Calculated properties

Calculations on LiAg7 (Fm-3m) (ε_[110] = -0.8%, uniaxial) with PET-OMAD-S (machine-learned potential) yield a V/N of 16 Å^3/atom. When unstrained AlAs (F-43m) is measured, the volume is 22.67 Å³/atom (diffraction). Calculations on wurtzite AlAs (P63mc) ((0001) plane strained biaxially by +1.5%) with DFT (PBEsol) yield a V/N of 23 Å^3/atom. Calculations on TaWN2 (Pmm2) ((010) plane strained biaxially by +0.5%) with MACE-MPA-0 (machine-learned potential) yield an energy relative to the unstrained structure of 1.127 meV atom⁻¹ and an average in-plane stress (tensile positive) of 3.485 GPa. With PBE+D3(BJ), we obtain for Mo3ReS4Se4 (P-6m2) (-1% biaxial strain in the (0001) plane) a DOS within ~0.4 eV of EF of 0.261 states/eV per atom, an electron spin polarization in an energy window around EF of 17.34 %, an energy relative to the unstrained structure of 2.670 meV atom⁻¹ and an average in-plane stress (tensile positive) of -2.095 GPa. Calculations on a free-standing 2D crystal of MnI2 with DFT (PBEsol) yield a hole effective mass mh* harmonically averaged over directions of 0.560 mₑ and a largest local spin magnetic moment μ_spin of 4.295 μB. In the lab, unstrained Tc (P63/mmc) shows a volume of 14.30 Å³/atom (diffraction). Calculations on hcp Tc (P63/mmc) (+2.4% uniaxial strain along [1-100]) with vdW-DF-cx yield a V/N of 14 Å^3/atom. With DFT (PBEsol), we obtain for InAlN2 (R3m) (remark: without LO-TO splitting) a top zone-centre optical mode of 717 cm^-1. Calculations on Cu2NiO4 (Imma) (-1% biaxial strain in the (001) plane) with PW91 yield a V/N of 10 Å^3/atom. Calculations on AlN (sheared by +2.4% between the [0001] and [11-20] axes) with DFT (LDA) yield a hole effective mass mh* harmonically averaged over directions of 0.715 mₑ, an energy relative to the unstrained structure of 2.124 meV atom⁻¹ and a shear stress σs of 2.761 GPa. Experiment gives V3Si (Pm-3n) a formation enthalpy of -37 kcal/mol (A15, 298 K). Calculations on cubic V3Si with DFT (PBE) (remark: doubtful: it includes the strain energy of another functional's geometry) yield a formation energy per atom of -0.5 eV per atom. With DFT (PBEsol), we obtain for Nb4Co7Cu (P2/m) (+0.5% uniaxial strain along [001]) a V/N of 12 Å^3/atom. As measured, CsPbI2Br (P21/m) at ambient pressure has a volume of 48.16 Å³/atom (295 K, diffraction). With PET-MAD-S 1.6 (machine-learned potential), we obtain for CsPbI2Br (P4/mmm) (at p = 1 GPa) a V/N of 45 Å^3/atom. With DFT (PBEsol), we obtain for CuGaCd (Pmmm) (-0.75% biaxial strain in the (001) plane) a DOS within ~0.2 eV of EF of 0.306 states/eV per atom, an average Fermi velocity of 10.55 10⁵ m/s and an energy relative to the unstrained structure of 2.062 meV atom⁻¹. In the lab, GaSe (P63/mmc) shows a volume of 24.24 Å³/atom (diffraction). Calculations on 2H β-GaSe with vdW-DF-C09 yield a V/N of 24 Å^3/atom. In experiments on Al2O3 (sapphire, R-3c) at ambient pressure, the band gap is 9.0 eV (300 K). Calculations on Al2O3 (Pnnm) (at p = 4 GPa) with GW (G0W0 from PBEsol) yield a calculated energy band gap of 6.2 eV. With PBE+D3(BJ), we obtain for CuPt-ordered In2PAs (R3m) (-0.5% uniaxial strain along [0001]) a frequency of the lowest Γ-point optical mode (negative values denote imaginary frequencies) of 42.43 cm^-1. Calculations on CoCuAl2 (R3m) (+1% biaxial strain in the (10-10) plane) with EAM (force field) yield an energy relative to the unstrained structure of 1.217 meV atom⁻¹ and an average in-plane stress (tensile positive) of 1.364 GPa. Calculations on CuPt-ordered InGaAs2 (R3m) ((0001) plane strained biaxially by +2.4%) with LAK yield a V/N of 28 Å^3/atom. Calculations on MgBeSe2 (R-3m) with DFT (r2SCAN) yield a V/N of 18 Å^3/atom. Calculations on Ag2AlGaTe4 (I-4) with DFT (PBEsol) yield a V/N of 30 Å^3/atom. Measurements on AgI (F-43m) find a band gap of 2.8 eV (zincblende). Calculations on AgI (F-43m) (input structure in space group I-4m2) with HSE06@PBE yield a calculated energy band gap of 2.4 eV. Calculations on MnFeCo2Ni4 (Pmm2) with MEAM (force field) (remark: without LO-TO splitting) yield a top zone-centre optical mode of 295 cm^-1. Calculations on Mg2CdHg2Se5 (I-4m2) with MACE-MPA-0 (machine-learned potential) yield a Voigt–Reuss–Hill shear modulus of 14.42 GPa, a Young's modulus E in the Hill approximation of 38.64 GPa, an elastic tensor component C11 of 64.30 GPa, an elastic tensor component C12 of 22.17 GPa, an elastic tensor component C13 of 35.12 GPa and an elastic tensor component C33 of 49.42 GPa. With DFT (PBEsol), we obtain for LiScF4 (R-3m) (sheared by +3% between the [0001] and [1-100] axes) (remark: doubtful) a me* of 7.80 mₑ. With SCAN, we obtain for eta-AuSn4 (Ccce) a DOS within ~0.2 eV of EF of 0.401 states/eV per atom. With PET-OMat-S (machine-learned potential), we obtain for TiCrCSi (R3m) a formation energy per atom of -0.4 eV per atom. With DFT (r2SCAN), we obtain for TiWO5 (C2) (on the lattice of HfWO5) a mean nearest-neighbor separation of 1.866 Å and a mean bond length between the Ti site and its 6 nearest neighbours of 2.031 Å. With MACE-MPA-0 (machine-learned potential), we obtain for Cd6RuPtC2 (P4/mmm) a frequency of the lowest Γ-point optical mode (negative values denote imaginary frequencies) of -36.56 cm^-1. Calculations on VRu2IrO8 (Cmm2) with revTPSS yield a DOS within ~0.4 eV of EF of 0.479 states/eV per atom. With DFT (PBEsol), we obtain for SnGeS3Se (P1) ((001) plane strained biaxially by +3%, remaining dimensions unchanged) (remark: doubtful) a hole effective mass mh* harmonically averaged over directions of 0.977 mₑ. Experimentally, HfTiO4 (orthorhombic alpha-PbO2 type, disordered, Pbcn) has a formation enthalpy of -2034 kJ/mol (powder, 298 K, oxide-melt solution calorimetry with tabulated oxide enthalpies). With SevenNet-0 (machine-learned potential), we obtain for HfTiO4 (Pc) a formation energy per atom of -3.3 eV per atom. With GW (G0W0 from PBE), we obtain for TlGeBrI2 (Cm) a calculated energy band gap of 1.2 eV.